Computed values

According to DFT-LDA, orthorhombic Cd3SSeTe in Imm2 has an atomic volume of 28.3 A^3/atom.
At the PET-OMat-S (machine-learned potential) level, PdCoO2 delafossite shows an atomic volume of 10.5 A^3/atom.
According to GGA-PBEsol, hexagonal Ti2InC in P6_3/mmc (-2.25% uniaxial deformation along [0001]) has an atomic volume of 14.5 A^3/atom.
At the r2SCAN+D3(BJ) level, hexagonal Ag5Sn in P-62m (biaxially strained by -2% in the (0001) plane) shows an atomic volume of 17.3 A^3/atom.
At the optB86b-vdW level, orthorhombic Ge2Sb2O in Cmc2_1 (remark: doubtful: it relaxed to a cell whose proportions differ from the given one's by over 8%) shows an atomic volume of 23.9 A^3/atom.
According to GGA-PBEsol, hexagonal KScPo2 in P6_3/mmc has an atomic volume of 33.9 A^3/atom.
At the HISS level, tetragonal CeC2 in I4/mmm shows an atomic volume of 14.1 A^3/atom. When it is measured, the volume is 16.21 Å³/atom (diffraction).
At the PET-OMat-S (machine-learned potential) level, orthorhombic In4GaAsP4 in Imm2 shows an atomic volume of 25.9 A^3/atom.
According to r2SCAN-L, monoclinic Lu2Se3 in C2/c has an atomic volume of 27.0 A^3/atom.
According to r²SCAN, orthorhombic In3AlP2As2 in Amm2 (+1% uniaxial deformation along [001]) has an atomic volume of 25.7 A^3/atom.
At the rigid-ion Morse (force field) level, orthorhombic Mg3ZnO4 in Cmmm (under 2 GPa pressure) shows an atomic volume of 9.3 A^3/atom.
According to r²SCAN, hexagonal HfPdGe in P6_3mc has an atomic volume of 17.4 A^3/atom.